DFT results

La2W2O9 (P-1) by r2SCAN (remark: without LO-TO splitting) → highest optical phonon frequency at Γ 915 cm⁻¹
YVO4 (I41/amd) by r2SCAN (remark: without LO-TO splitting) → highest optical phonon frequency at Γ 913 cm⁻¹; vs experiment: highest zone-centre phonon 890 cm⁻¹ (spontaneous Raman)